DFT results

Measurements on K2O (Fm-3m) find a = 6.449 Å (antifluorite). PBE gives antifluorite K2O (Fm-3m) a lattice constant a of 6.468 angstrom.
As measured, CsCdAuS2 (Cmme) has a = 6.583, b = 14.055, c = 6.037 Å (diffraction, on the paper's own axes). optB86b-vdW predicts that orthorhombic CsCdAuS2 (Cmme) has a lattice constant a of 6.558 angstrom, a lattice parameter b of 13.864 angstrom and a unit-cell edge length c of 6.108 angstrom.